Simulation summary

crystal, space group, system, functional, remark, volume per atom [A^3/atom], experiment
SnCd3SSe3, Cm, -, MACE-MPA-0 (machine-learned potential), -, 23.9, -
ScGeNO2, I212121, -, DFT-PBEsol, -, 10.2, -
tungstia, Pm-3m, at 10 GPa, MS-B86bl, -, 13.5, WO3 (P21/c) at ambient pressure: volume 13.24 Å³/atom (diffraction)
La2Mg2Sb2C, I4/mmm, -, DFT-PBEsol, -, 24.3, -
antimony selenide bromide, P3m1, -, rev-vdW-DF2, -, 29.8, -
Cs3PSeS2, Cm, Cm order with 67% unlike pairs, DFT (r2SCAN), -, 35.8, -
wolframite-type indium orthovanadate, P2/c, -, DFT-PBEsol, -, 11.0, InVO4 (Cmcm): volume 13.53 Å³/atom (diffraction)
Ag2Sr2PSb, P-6m2, at 1 GPa, HSE12, -, 25.6, -
Ni3Cr2, I4/mmm, -, DFT (r2SCAN), -, 10.6, -
scheelite lanthanum orthoniobate, -, -, hybrid DFT (HSE06), -, 14.1, LaNbO4 (C2/c): volume 13.95 Å³/atom (diffraction)
TaNi2B4, Immm, at 1.5 GPa, PET-MAD-S 1.6 (machine-learned potential), -, 8.4, -
Al3Cu3Ru, R3m, -1% uniaxial strain along [11-20], PET-MAD-S 1.6 (machine-learned potential), -, 13.4, -
Al4GaInSc6N12, Cm, -, DFT-PBEsol, -, 12.8, -
PdSrO3, P63/mmc, -, vdW-DF3-opt1, -, 13.4, -
Al7Cd, Fm-3m, -, MACE-MPA-0 (machine-learned potential), -, 17.4, -
ScSb3Se4TeS, Pm, at 3 GPa, r2SCAN+D3(BJ), -, 25.3, -
AuCu3-type uranium trialuminide, -, +2.25% uniaxial strain along [001], HSEsol, not the ground state, 19.5, unstrained UAl3 (Pm-3m): volume 19.23 Å³/atom (diffraction)
C10H4Br2N4S4, P21/c, at 4 GPa, rVV10, -, 12.7, "C10H4Br2N4S4 (P21/c) at ambient pressure: volume 15.41 Å³/atom (296 K, diffraction)"
tantalum(IV) telluride, P-6m2, -, r2SCAN+D3(BJ), -, 26.9, TaTe2 (C2/m): volume 26.32 Å³/atom (diffraction)
C3H3BrN2O3, P21/m, at 4 GPa, r2SCAN+D3(BJ), -, 9.8, -
GeSe3, P21/m, -, vdW-DF2, -, 30.3, -
PtSrGe2, R-3m, -, vdW-DF3-opt1, -, 21.3, -
Sr2NaO2I, R-3m, -, DFT (r2SCAN), -, 25.6, -
CsBrF2, P63/mmc, -, BEEF-vdW, -, 33.8, -